DFT results

Calculations on Sr2CuO2Br2 in I4/mmm (+1.5% uniaxial strain along [001]) with PBE+D3(BJ) yield an atomic volume of 19.5 Å3/atom. As measured, unstrained Sr2CuO2Br2 (I4/mmm) has a volume of 19.50 Å³/atom (diffraction).

Calculations on Fe7Ni in Im-3m (-3% uniaxial strain along [110]) with MACE-MPA-0 (machine-learned potential) yield an atomic volume of 11.7 Å3/atom.

With PBEsol, we obtain for κ-Co3AlC in Pm-3m an atomic volume of 10.0 Å3/atom.

With PBEsol, we obtain for Sn3Ge2SiN8 in Pm (+1% biaxial strain in the (001) plane) an atomic volume of 14.2 Å3/atom.

With PBE+D3(BJ), we obtain for beta-H2CdO2 (-1% uniaxial strain along [0001]) an atomic volume of 10.0 Å3/atom. Experiment gives unstrained H2CdO2 (Cm) a volume of 9.85 Å³/atom (diffraction).

With PBEsol, we obtain for La4Y2O9 in C2/m an atomic volume of 15.0 Å3/atom.

With PET-OMat-S (machine-learned potential), we obtain for ZrCrN2 in P-3m1 (remark: not the ground state) an atomic volume of 10.9 Å3/atom.

With PET-OMAD-S (machine-learned potential), we obtain for Au4InSn in R3 an atomic volume of 19.5 Å3/atom.

Calculations on hexagonal WC in P-6m2 (+0.5% biaxial strain in the (0001) plane) with PET-OMat-S (machine-learned potential) yield an atomic volume of 10.7 Å3/atom. Measurements on unstrained WC (P-6m2) find a volume of 10.38 Å³/atom (300 K, diffraction).

Calculations on ZrCo2 in Fd-3m with PET-OMat-S (machine-learned potential) yield an atomic volume of 13.7 Å3/atom. In experiments on ZrCo2 (Fd-3m), the volume is 13.89 Å³/atom (diffraction).

With GFN1-xTB (tight binding), we obtain for Ga3YN4 in P-43m an atomic volume of 11.6 Å3/atom.

Calculations on Li2Mg2CO in R3m (at 4.5 GPa) with PBEsol yield an atomic volume of 10.7 Å3/atom.

With SevenNet-0 (machine-learned potential), we obtain for V4N in Pm-3m an atomic volume of 11.7 Å3/atom.

Calculations on Sn2GePb in P3m1 (-3% uniaxial strain along [0001]) with rev-vdW-DF2 yield an atomic volume of 34.7 Å3/atom.

Calculations on PtPb4 in Ccce with MACE-MPA-0 (machine-learned potential) yield an atomic volume of 28.6 Å3/atom. In the lab, PtPb4 (P4/nbm) shows a volume of 26.55 Å³/atom (diffraction).

Calculations on TaWS2Te2 in Cm (+1% uniaxial strain along [010]) with rev-vdW-DF2 yield an atomic volume of 22.0 Å3/atom.